Simulation summary

- Pb4 S1 Se2 Te1 [R3m, rhombohedral], under biaxial strain of -1.5% in the (11-20) plane: HSE06 (remark: without LO-TO splitting) highest zone-center phonon 205 cm-1
- tantalum palladium germanide TaPdGe [P-62m, hexagonal]: LDA density of states within about 0.2 eV of the Fermi level 0.781 states/eV per atom
- lanthanum palladium oxide La₂Pd₂O₅ [P4₂/m, tetragonal], +3% shear, axes [001] and [110]: r2SCAN50+SOC calculated smallest direct gap 6.660 eV
- Sr₂AgSn intermetallic [C2, monoclinic]: r²SCAN lattice constant a 4.372 Å, lattice constant b 12.33 Å, lattice constant c 4.958 Å, density 4.991 g/cm³, mean distance to the nearest neighbour 3.188 Å, mean distance from Sn to its 2 nearest neighbours 2.989 Å
- NiTi [P21/m], +2% uniaxial strain along [100], other dimensions held: r²SCAN density of states within about 0.2 eV of the Fermi level 0.559 states/eV per atom, mean Fermi velocity 2.652 10⁵ m/s, energy relative to the unstrained cell 3.789 meV/atom, uniaxial stress, positive in tension 4.126 GPa
- Ge1 Hg2 Si1 Te2 [Pm, monoclinic]: HSE06 (remark: doubtful: it includes the strain energy of another functional's geometry) energy of mixing from HgGeTe and HgSiTe in the P3m1 structure 3.461 meV/atom
- YNi₂Ga intermetallic [R-3m, rhombohedral]: GGA-PBEsol resistivity times mean free path, ρλ (mean over directions) 9.034 10⁻¹⁶ Ω m², resistivity times mean free path, ρλ (in the basal plane) 7.401 10⁻¹⁶ Ω m², resistivity times mean free path, ρλ (along c) 16.17 10⁻¹⁶ Ω m², Poisson's ratio (Hill average) 0.306, longitudinal speed of sound in a polycrystal 4.789 km/s, transverse speed of sound in a polycrystal 2.531 km/s
- Be1 Li2 Si1 Te4 [I-4, tetragonal], pressurized to 2 GPa: PBEsol+D3(BJ) volume 24.3 Å³/atom
- sodium thallium sulfide NaTlS₅ [Cm, monoclinic]: r²SCAN volume 25.3 Å³/atom
- Zr₃Mo intermetallic [Imma, orthorhombic]: PET-OMAD-S (machine-learned potential) (remark: doubtful) volume 19.5 Å³/atom
- strontium yttrium silicide SrYSi₂ [Amm2, orthorhombic]: GGA-PBEsol density of states within about 0.4 eV of the Fermi level 0.584 states/eV per atom, shear modulus (Hill average) 45.40 GPa, Young's modulus (Hill average) 110.3 GPa, highest zone-centre vibration of the computed cell 362.8 cm⁻¹, energy of mixing from YSi and SrSi in the Cmcm structure 98.49 meV/atom, Poisson's ratio (Hill average) 0.215
- yttrium aluminum silicide YAl₂Si₂ [C2/m, monoclinic]: r²SCAN formation energy -0.30 eV/atom
- rhombohedral alite (Ca₃SiO₅), under biaxial strain of -2.4% in the (10-10) plane: r²SCAN volume 13.2 Å³/atom [observed: unstrained Ca3SiO5 (R3m): volume = 13.10 Å³/atom (diffraction)]
- S4 Se2 Zr3 [Cm, monoclinic]: rVV10 volume 24.1 Å³/atom
- Ti₂Cr intermetallic [Cmcm, orthorhombic], pressurized to 4 GPa: r²SCAN volume 14.7 Å³/atom
- Mg2BiN [R-3m]: optB86b-vdW density of states within about 0.2 eV of the Fermi level 0.120 states/eV per atom